Computed values

- Al6 Ga2 N7 P1 (P3m1, #156), neutral aluminum vacancy (V_Al) (site 5 of 6), 48-atom cell, from the pure elements: PET-OMAD-S (machine-learned potential) formation energy E_f 0.6 eV
- NiCl2 (nickel chloride) (P6_3mc, #186), free-standing 2D crystal, 2 layers: HISS calculated bandgap energy 5.1 eV [experiment: bulk NiCl2 (R-3m): band gap = 4.7 eV (single crystal, 100 K, photoconductivity)]
- HfZr3VN5 (hafnium zirconium vanadium nitride) (I4mm, #107), neutral nitrogen vacancy (Vac_N) (next to 4 V and 2 Zr), 50-atom cell, from the pure elements: SevenNet-l3i5 (machine-learned potential) (remark: not the ground state) formation energy E_f 2.1 eV
- CsRbPdS2 (cesium rubidium palladium sulfide) (Imm2, #44), (010)-oriented surface, 11.0 Å film: r2SCAN+SOC surface energy σ 0.5 J m-2